Chevrel-phase SrMo6S8: calculated and measured properties

Lattice constant a: calculated: r²SCAN 9.289 Å | measured: 9.204 Å (diffraction); 9.2 Å (diffraction); 9.23 Å (rhombohedral, hexagonal axes)
Volume: calculated: GGA-PBEsol 18.27 Å³/atom; GGA-PBE 19.28 Å³/atom; MACE-MPA-0 (machine-learned potential) 19.16 Å³/atom; r²SCAN 19.41 Å³/atom | measured: 18.81 Å³/atom (diffraction)
Lattice constant c: calculated: r²SCAN 11.61 Å | measured: 11.539 Å (diffraction)